DFT results

| formula | space group | functional | ΔH_f [eV per atom] | measured |
|---|---|---|---|---|
| CoRe2O8 | P-3m1 | r²SCAN+U+rVV10 | -1.71 | - |
| PbK₂O₃ | P6₃/mcm, hexagonal | r2SCAN meta-GGA | -1.40 | - |
| KFeSe2 | C2/c | r²SCAN+rVV10 | -0.91 | - |
| Ba₃SeS₂ | P3̄m1, trigonal | r²SCAN+rVV10 | -2.43 | - |
| Ag2Mo3Te3O16 | C2 | r2SCAN meta-GGA | -1.47 | - |
| rutile NiF2 | P42/mnm | r²SCAN+U | -2.31 | formation enthalpy -2.25 eV/atom (298 K, thermochemical tables) |
| WNa₆P₄ | P6₃mc, hexagonal | r2SCAN meta-GGA | -0.55 | - |
| GaCuOS | P2₁/c, monoclinic | r2SCAN meta-GGA | -1.07 | - |